Simulation summary

crystal  space group  case  expt.  method  result
Zr2Se3  R-3  -  -  DFT (r2SCAN)  bulk modulus 68 GPa
Mg<sub>7</sub>Pd<sub>2</sub>Ga<sub>2</sub>  #12  (001)-oriented surface  -  DFT (r2SCAN)  work function 3.59 eV
CdAlSbS  #29  gap: G0W0, wavelength: 589, thickness: 30  -  G0W0@r2SCAN  theoretical band gap by G0W0 to which the spectrum is moved 2.09 eV; theoretical band gap by G0W0 2.09 eV
cubic K<sub>2</sub>LiAlF<sub>6</sub>  -  -  -  DFT (r2SCAN)  formation energy -3.49 eV/atom
Pd<sub>2</sub>Te  #62  -  -  r2SCAN+rVV10  density 10.04 g/cm³; energy above competing phases 27 meV/atom; cohesive energy 4.09 eV/atom; states at Fermi level 0.48 per eV per atom
cotunnite-type barium bromide chloride  -  -  -  r2SCAN+rVV10  volume 30.8 Å³/atom
BeTe (beryllium telluride)  #216  -  -  hybrid DFT (HSE06)  lattice thermal conductivity in its best direction at 300 K by the Boltzmann equation in HSE06 87.15 W/(m K); rise in the lattice thermal conductivity in HSE06 at 300 K with one isotope of each element 117.17 %
LiZnPS<sub>4</sub> (lithium zinc thiophosphate)  #82  -  optical gap = 3.38 eV (at an unstated temperature)  TASK  theoretical band gap 3.74 eV
double perovskite Cs<sub>2</sub>NaTbCl<sub>6</sub>  -  -  -  r2SCAN+rVV10  volume 30.3 Å³/atom
Hf<sub>5</sub>Al<sub>2</sub>C<sub>3</sub>  #166  -  -  phonons alone in r2SCAN, at 300 K  mean free path of electrons at 300 K in r2SCAN 10.8 nm
HfTiN  #65  -  -  anisotropic Eliashberg theory in r2SCAN  superconducting temperature by anisotropic Eliashberg theory in r2SCAN 0.7 K
hexagonal bismuth phosphate  #152  -  volume = 15.08 Å³/atom (diffraction)  r2SCAN+rVV10  volume 15.0 Å³/atom